Calculated properties

According to DFT-r2SCAN, GeSi3 [R-3] (+1% uniaxial strain along [0001], other dimensions held) has a DOS within ~0.2 eV of EF of 0.061 states/eV per atom, a total energy per atom referenced to zero strain of 0.956 meV atom⁻¹ and a uniaxial normal stress (compression negative) of 1.740 GPa.

At the DFT-PBEsol level, monoclinic AlIn2NP2 [Cm, No. 8] shows an arithmetic mean of the Voigt and Reuss shear moduli of 41.47 GPa, a VRH-averaged elastic modulus E of 107.9 GPa, a Poisson's ratio from the Hill-averaged bulk and shear moduli of 0.301, a Vickers hardness (empirical model) of 6.261 GPa, a longitudinal sound velocity vl (polycrystalline) of 5.598 km s⁻¹ and a transverse sound velocity vt of the polycrystalline aggregate of 2.987 km s⁻¹.

At the DFT-PBEsol level, tetragonal La2Sr [I4/mmm, No. 139] shows a formation energy per atom of 0.1 eV/atom.

When AuIn2 (Fm-3m) is measured, the volume is 22.91 Å³/atom (diffraction). At the optB86b-vdW level, tetragonal AuIn2 [I4/mcm, No. 140] shows a V/N of 22 A^3/atom.

At the DFT-r2SCAN level, trigonal CGaHfTa [P-3m1, No. 164] (+1% biaxial strain in the (11-20) plane) shows a minimum optical phonon frequency ω_min at the Γ point (imaginary modes negative) of 56.40 cm^-1.

At the DFT-HSE06 level, orthorhombic O8Pb2SiSn [Immm, No. 71] (on the lattice of SnGe2SiO8) shows a calculated bandgap of 3.7 eV.

At the DFT-HSE06 level, orthorhombic MnTi3 [Immm, No. 71] shows a V/N of 15 A^3/atom.

According to SevenNet-0 (machine-learned potential), orthorhombic As2CoMnSr [F222, No. 22] has a Debye temperature ΘD from the average sound velocity of 243.8 K.

At the DFT-PBEsol level, tetragonal Cl2FNa [P4/mmm, No. 123] (remark: doubtful: the cell is unstable against strain in DFT) shows a C11 of 58.68 GPa, a C12 of 3.23 GPa, a C13 of 7.51 GPa, a C33 of 92.61 GPa and a C44 of -5.14 GPa.

According to PET-OMat-S (machine-learned potential), rhombohedral Cu3Ni [R-3m, No. 166] has a V/N of 12 A^3/atom.

According to DFT-r2SCAN, trigonal Al2B2La [P-3m1, No. 164] has a V/N of 17 A^3/atom.

At the CHGNet 0.3.0 (machine-learned potential) level, hexagonal Co2Ir3Ti3 [P-62m, No. 189] shows a minimum optical phonon frequency ω_min at the Γ point (imaginary modes negative) of 46.29 cm^-1.

At the DFT-r2SCAN level, tetragonal BeS [P4_2/mnm, No. 136] (+0.5% uniaxial strain along [001]) shows a total energy per atom referenced to zero strain of 0.187 meV atom⁻¹ and a uniaxial normal stress (compression negative) of 0.855 GPa.

At the DFT-PBEsol level, monoclinic O4Sc2Sr [P2_1/m, No. 11] shows a mean distance between the scandium site and the 6 closest atoms of 2.107 Å.

According to DD-PBE0, Al2InGa2As5 [Cm] (+1.2% biaxial strain in the (010) plane) has a calculated minimum vertical band gap of 1.010 eV.

At the BLYP level, monoclinic AlCa2Ga3 [Cm, No. 8] shows a DOS within ~0.2 eV of EF of 0.333 states/eV per atom.

According to DFT-PBEsol, tetragonal AuIr2Ti [P4/mmm, No. 123] has a minimum optical phonon frequency ω_min at the Γ point (imaginary modes negative) of 103.8 cm^-1, an ab-plane electron-phonon resistivity at 300 K of 18.50 uOhm cm, a phonon-limited resistivity along the c axis at 300 K of 22.51 uOhm cm, a λ of 0.321 and an electronic MFP λe (T = 300 K) of 6.250 nm.

According to optB88-vdW, rhombohedral Pd5Sn [R32, No. 155] (on the lattice of Au5Sn) has a DOS within ~0.2 eV of EF of 0.846 states/eV per atom.

According to DFT-r2SCAN, tetragonal O5SeW2 [I4/mmm, No. 139] has a ρ of 6.989 g/cm³, a mean nearest-neighbour distance of 1.976 Å, a unit-cell parameter a of 5.328 Å, a cell parameter along the c axis of 8.816 Å, a mean interatomic distance between oxygen and its 2 nearest neighbouring atoms of 1.911 Å and a mean interatomic distance between selenium and its 2 nearest neighbouring atoms of 2.450 Å.

According to r2SCAN+D3(BJ), monoclinic HfLa2N2O4Zr [C2, No. 5] has a formation energy per atom of -3.1 eV/atom.

At the DFT-PBEsol level, tetragonal CdMg3O4 [P4/nmm, No. 129] shows a Debye temperature ΘD from the average sound velocity of 635.8 K.

According to SevenNet-0+D3(BJ) (machine-learned potential), orthorhombic LiS2Sb [Pnma, No. 62] (remark: without LO-TO splitting) has a highest-frequency Γ mode without LO–TO splitting of 372 cm^-1.

At the DFT (LDA) level, orthorhombic Cu2HgSe2SnTe2 [Fmm2, No. 42] shows a calculated bandgap of 0.0 eV.

At the DFT-HSE06 level, Y2PdNiAl4 [Amm2] (on the lattice of Y2PdAuAl4) shows a calculated bandgap of 0.0 eV.